First-principles data

Formula	Symmetry	System	Method	Remark	Computed band-gap energy [eV]	lab value
monoclinic Zr2NiCu (001)	P2_1/m	film thickness 5.9 Å	vdW-DF3-opt1	-	0.0	-
monoclinic Cs2Al2P2S	C2/m	-	r2SCAN+rVV10+SOC	-	2.2	-
SnTe3	P4/nmm	(001) surface, 12.9 Å film	HSE	-	0.0	-
orthorhombic RbNa2H3	Immm	-	SOGGA	-	2.8	-
trigonal Ta2Mo2CN	P-3m1	-	HSE	-	0.0	-
tetragonal Ca2PdIn	P4/mmm	-	HSE	-	0.0	-
orthorhombic YTaN2O	Pmc2_1	-	GGA-PBEsol	-	2.4	YTaN2O (alloy, Pnma): band gap 2.1 eV (diffuse reflectance)
hexagonal ScAl2	P6_3/mmc	-	HISS	-	0.0	ScAl2 (C15 (Cu2Mg type), Fd-3m): band gap 0 eV (a metal, no gap)
orthorhombic AgAlSeS	I2_12_12_1	-	DSH	-	3.1	-
hexagonal LaRuZn	P-62m	-	HSE	-	0.0	-
tetragonal SrIr2Ge2	I4/mmm	-	HISS	-	0.0	-
tetragonal YFeSi	P4/nmm	-	r²SCAN	-	0.0	-
Cu5Zn2Al	-	(100)-oriented film, ~7 Å slab cut parallel to {110} of the tetragonal parent structure, with Ga occupying the outermost Al sites	HISS	-	0.0	-
monoclinic In3AlGa2P6	Cm	-	GW (G0W0 from HSE06)	-	2.1	-
monoclinic La2CoSi2	C2/m	-	GGA-PBEsol	-	0.0	-
monoclinic V5Pd (100)	C2/m	film thickness 8.9 Å	HSE	-	0.0	-
Mg2HgZnS4	I-42m	-	HSEsol	-	2.8	-
tetragonal Ru2AuAl3 (110)	P4/mmm	film thickness 4.3 Å	HSE	-	0.0	-
cubic Mn4GeS8 (001)	F-43m	film thickness 4.6 Å	HSE	doubtful	0.7	-
Hf4ZrS8Te2	C2/m	sheet, 2 layers	vdW-DF2	doubtful: the gap is so narrow that the bands may be crossed or inverted	0.1	-
orthorhombic Ga2MnWO8 (010)	Cmmm	film thickness 10.0 Å	HSE	-	2.0	-
orthorhombic MgZn2S2Te (100)	Imm2	film thickness 6.0 Å	HISS	-	2.9	-
rhombohedral CaHfO3 (11-20)	R-3	film thickness 8.3 Å	LDA	-	3.8	-
tetragonal CaMgZn2Al (100)	I-4m2	film thickness 12.6 Å	LDA	-	0.0	-
rhombohedral In3Te2	R-3m	-	HSE	-	0.0	-
tetragonal ZrPdIn2	P4/mmm	-	HISS	-	0.0	-
hexagonal Ca3TeC3	P-6m2	-	DD-RSH-CAM	-	1.7	-
BiSbSe3	Cm	-	rev-vdW-DF2	doubtful: the gap is so narrow that the bands may be crossed or inverted	0.1	-
La3RuSn	-	(010)-oriented film, approximately 7 Å thick, indexed in the ordered unit cell, with Lu on the outermost La sites	HSE	-	0.0	-
rhombohedral Al6N5P	R3	-	B1WC	-	3.7	-
tetragonal Pt5Ag4 (110)	I4/mmm	film thickness 12.0 Å	GGA-PBEsol	-	0.0	-
hexagonal ScPt2Zn (10-10)	P6_3/mmc	film thickness 11.1 Å	HSE	-	0.0	-